Zn₃SiGe₂N₆ (space group C2/m) was studied in DFT (PBEsol), where its density equals 6.821 g/cm³, its mean distance to the nearest neighbour equals 2.009 Å, its lattice constant a equals 5.048 Å, its lattice constant b equals 8.745 Å, its lattice constant c equals 5.276 Å and its β of the conventional cell equals 108.5 °.
Within DFT-LDA, CoAg (112̄0) (space group P6̄m2) (8.0 Å thick) is found to have a density of states within about 0.2 eV of the Fermi level of 1.091 states/eV per atom, a spin polarisation near the Fermi level of -67.62 % and a largest spin moment on one atom of 1.739 μB.
Within r2SCAN0, Sr₂TiSnO₆ (space group I4/m) is found to have a theoretical band gap of 5.5 eV.
Cl_Se (3-fold site) in rhombohedral bismuth selenide (space group R3̄m) (16.7% Cl doping, -1% biaxial strain in the (0001) plane) was studied in PBE+D3(BJ), where its theoretical gap between filled and empty levels equals 0.000 eV and its theoretical widest gap near the Fermi level equals 0.208 eV. In the lab, undoped Bi2Se3 (quintuple-layer structure, R-3m) shows a band gap of 0.3 eV (ARPES).
Pb_S× (site 1 of 3) in Pb₃Sn₂S₅ (space group C2/m) (30-atom host supercell, chemical potentials taken from the elemental phases) was studied in r2SCAN meta-GGA (remark: doubtful), where its formation energy equals 2.3 eV.
Within PET-OMat-S (machine-learned potential), Li₅TlIn (112̄0) (space group R3m) (6.8 Å thick) is found to have a surface energy of 0.6 J/m2.
Within DFT (PBE), In2AlN3 (space group Cm) is found to have a volume of 14 Å³/atom.
A sheet of Hf2TiS6 (space group C2/m) (2 layers) was studied in PBE+D3(BJ), where its mean distance to the nearest neighbour equals 2.477 Å, its height between the outermost atoms equals 8.719 Å and its mean spacing of the layers equals 5.724 Å.
The (110) surface of TiNbRu2 (space group Fm-3m) (6.6 Å film) was studied in DFT-LDA, where its work function equals 4.5 eV.
Within revPBE, a (010) slab of AlNbO₄ (aluminum niobate) (space group Cmmm) (12.9 Å thick) is found to have an ionization potential of 6.9 eV.
Within DFT (PBE), antifluorite magnesium silicide (111) (14.6 Å thick) (remark: doubtful: it includes the strain energy of another functional's geometry) is found to have a surface energy of 0.6 J/m2.
PbSb2O6-type calcium metaantimonate (112̄0) (5.3 Å thick) was studied in HSE06@PBE, where its theoretical smallest direct gap equals 3.596 eV.
Within r2SCAN+D3(BJ), Mo₄Te₃S₅ (space group Cm) is found to have a lattice constant a of 26.99 Å, a lattice constant b of 3.299 Å, a lattice constant c of 5.663 Å and a β of the conventional cell of 99.20 °.
NaAgO (110) (space group F4̄3m) (7.9 Å thick) was studied in RPBE, where its surface energy equals 0.2 J/m2.
ZrVWC₂ (112̄0) (space group R3m) (9.3 Å thick) was studied in DFT (PBEsol), where its work function equals 3.6 eV.
Within r2SCAN meta-GGA, a (110) film of PtAgCuZn (about 9 Å thick (on the ordered crystal's own axes)) is found to have a density of states within about 0.2 eV of the Fermi level of 0.338 states/eV per atom.
Within DFT (PBE), GaAl₃P₂Sb₂ (112̄0) (space group R3m) (10.4 Å thick) is found to have an ionization potential of 5.0 eV.
Within DFT (PBEsol), V_Sn× (site 1 of 2) in Sn₂GeSiO₈ (space group Cmm2) (supercell of 24 atoms) is found to have a mean outward shift of the defect site's first shell of neighbours of 0.072 Å and a largest shift of a host atom of 0.128 Å.
Within DFT (PBE), TiSi2-type titanium digermanide (010) (6.5 Å thick) is found to have a density of states within about 0.2 eV of the Fermi level of 0.515 states/eV per atom.
Within r2SCAN meta-GGA, Si₅C (space group C2/m) is found to have a density of states within about 0.4 eV of the Fermi level of 0.083 states/eV per atom.
A neutral Sb vacancy in Li3SbTe4 (space group P-43m) (32-atom cell, from the pure elements) was studied in DFT (PBE), where its formation energy equals 0.9 eV.
Within WC, TaNb₂Al₉ (001) (space group Immm) (11.5 Å thick) is found to have a theoretical band gap of 0.0 eV.
Within DFT (PBE), the (110) surface of CoCuAl (space group F-43m) (9.8 Å film) is found to have a magnetic moment of 0.3 μB/atom.
Within DFT (PBEsol), NbVN₂ (112̄0) (space group P6̄m2) (4.3 Å thick) is found to have a surface energy of 2.7 J/m2.